First-principles data

Formula, Symmetry, System, experiment, Functional, Remark, Result
α-PbO2-type GeO2, -, -, GeO2 (P42/mnm): volume 9.21 Å³/atom (diffraction), r2SCAN meta-GGA, -, volume 9.2 Å³/atom
Cs2UO2Cl4, C2/m, "N_O, 12.5% N", -, DFT (PBEsol), "doubtful: differences from other cells or methods may come from unequal k-meshes, smearings or other settings", largest spin moment on one atom 0.317 μB
Sc6As3SeS2, C2/m, -, -, DFT (PBEsol), -, density of states within about 0.4 eV of the Fermi level 0.380 states/eV per atom
Ti2Mn4Al3, P-3m1, "V_Ti^0, 36-atom cell, from the pure elements", -, DFT (PBEsol), -, formation energy 3.42 eV